According to GFN1-xTB (tight binding), HgPb$_3$Te$_4$ (C2/m) has a lowest zone-center optical phonon frequency (negative if imaginary) of 64.29 1/cm.
According to HSE06, SnGe2SeTe2 (P3m1) has a conduction-band effective mass of 0.23 m₀.
At the PBEsol level, Ca2SnO4 (Pbam) (at 9 GPa) shows a lowest zone-center optical phonon frequency (negative if imaginary) of 109.1 1/cm, a mean clamped-ion dielectric constant of 4.002 and a direction-averaged n(0) of 2.001.
When VB (Cmcm) is measured, the formation enthalpy is -138.49 kJ/mol (298 K). At the HSE06 level, CrB-type vanadium monoboride shows a formation energy of -1.00 eV atom⁻¹.
According to PBEsol, RhRb$_3$F$_6$ (R-3) has an elastic tensor component C$_{44}$ of 9.10 GPa, a frequency of the highest optical mode at Γ in the computed cell of 522.6 1/cm, a VRH Poisson's ratio of 0.414, a speed of sound (longitudinal, polycrystalline) of 3.130 km/s, a S-wave velocity of the polycrystalline material of 1.198 km/s and a θ$_D$^el of 152.8 K.
According to HSE06, MgPtCuSn (F-43m) (remark: without LO-TO splitting) has a highest phonon wavenumber at q = 0 (without LO–TO splitting) of 248 1/cm.
At the MEAM (force field) level, NiV$_4$ (C2/m) (+1.5% biaxial strain in the (001) plane) (remark: without LO-TO splitting) shows a highest phonon wavenumber at q = 0 (without LO–TO splitting) of 300 1/cm.
According to PBEsol, NbInNa$_2$O$_4$ (I-42m) has an orientationally averaged effective hole mass (harmonic average) of 1.772 m₀.
According to PBEsol+D3(BJ), Ga$_2$CuAsS$_2$ (I-4m2) (+2% uniaxial strain along [100], other dimensions held) has a calculated band-gap energy of 0.00 eV.
At the r2SCAN level, NaIrF6 (R-3m) shows a formation energy of -2.03 eV atom⁻¹.
At the PBEsol level, ordered InPSTe$_{2.5}$Se$_{0.5}$ (P1) (+0.5% uniaxial strain along [010]) (remark: doubtful) shows a static dielectric constant of 19.6.
According to PBEsol, Ga$_2$MgS$_3$Te (P1) has a formation energy of -0.79 eV atom⁻¹.
At the vdW-DF-cx level, In2Se (P-3m1) (remark: without LO-TO splitting) shows a highest phonon wavenumber at q = 0 (without LO–TO splitting) of 126 1/cm.
Measurements on MnGa2Se4 (I-4) find a volume of 24.76 Å³/atom (diffraction). According to PET-OMat-S (machine-learned potential), defect chalcopyrite manganese gallium selenide has an atomic volume of 25.8 Å3/atom.
At the HSE06 level, InScYN$_3$ (P2/m) shows a formation energy of -1.17 eV atom⁻¹.
According to PET-MAD-S 1.6+D3(BJ) (machine-learned potential), ZnBeAt$_4$ (C2) has a frequency of the highest optical mode at Γ in the computed cell of 379.0 1/cm and an energy relative to the composition-weighted average of BeAt$_2$ and ZnAt$_2$ in their Ibam forms of 5.538 meV/atom.
At the r2SCANh level, ordered In$_{0.5}$Al$_{0.5}$BAs$_2$ (Pmm2) shows a calculated band-gap energy of 0.82 eV.
According to HSE06, In$_5$RuLa (P4/mmm) has a calculated band-gap energy of 0.00 eV.
In experiments on unstrained TaNO (P21/c), the volume is 10.66 Å³/atom (diffraction). According to vdW-DF2, baddeleyite-type TaNO (-2% biaxial strain in the (001) plane) has an atomic volume of 11.2 Å3/atom.
At the r2SCAN level, Cu$_8$Co (I4/mmm) (on the lattice of CoNi8) shows a net magnetic moment μ of 0.19 μ_B/atom.
According to DD-r2SCANH, CrSnInF$_6$ (P3) has a net magnetic moment μ of 0.33 μ_B/atom.
According to MACE-MPA-0 (machine-learned potential), Ti2As3S (P4mm) (remark: without LO-TO splitting) has a highest phonon wavenumber at q = 0 (without LO–TO splitting) of 274 1/cm.
According to AM05, BiY$_3$O (Pm-3m) has an electronic density of states near the Fermi level (within about 0.4 eV) of 0.965 states/eV per atom.
At the PBEsol level, Pd$_3$Zr (Pm-3m) (remark: without LO-TO splitting) shows a highest phonon wavenumber at q = 0 (without LO–TO splitting) of 205 1/cm.
At the PBEsol level, WTa$_2$Si$_2$ (P4/mbm) shows an elastic tensor component C$_{33}$ of 312.6 GPa, an elastic tensor component C$_{44}$ of 162.8 GPa, a VRH Poisson's ratio of 0.266, a speed of sound (longitudinal, polycrystalline) of 5.583 km/s, a S-wave velocity of the polycrystalline material of 3.151 km/s and a θ$_D$^el of 423.1 K.
At the r2SCAN level, AlTiIrNb (F-43m) (remark: not the ground state) shows an electronic density of states near the Fermi level (within about 0.2 eV) of 0.319 states/eV per atom, a Fermi-surface average of v$_F$ of 2.575 10⁵ m/s, a spin polarization around the Fermi energy of -2.55 % and a maximum local spin moment of 1.726 μB.
At the HSE06 level, Nb2Sn (Fmmm) shows a calculated band-gap energy of 0.00 eV.
At the r2SCAN level, CsVBr6 (C2/m) (on the lattice of CsVCl6) (remark: without LO-TO splitting) shows a highest phonon wavenumber at q = 0 (without LO–TO splitting) of 229 1/cm.
At the rigid-ion Morse (force field) level, Ruddlesden-Popper strontium orthotitanate (I4/mmm) (+1.5% shear strain between [001] and [110]) shows an energy difference ΔE with respect to the unstrained lattice of 0.472 meV/atom and a shear stress of 0.731 GPa.
At the r2SCAN+rVV10 level, MgHfNi2 (Cmmm) shows an electronic density of states near the Fermi level (within about 0.4 eV) of 0.600 states/eV per atom.
According to PBEsol+SOC, Al$_3$ZnFeMn (I4/mmm) has an electronic density of states near the Fermi level (within about 0.4 eV) of 0.744 states/eV per atom, a maximum local spin moment of 1.283 μB and a largest orbital moment magnitude on any atom of 0.030 μB.
At the r2SCAN+D3(BJ) level, BiN$_2$F$_5$ (Immm) (+3.6% shear strain between [010] and [100]) (remark: doubtful: the differences between the cells may be largely numerical noise or rounding; without LO-TO splitting) shows a highest phonon wavenumber at q = 0 (without LO–TO splitting) of 2417 1/cm.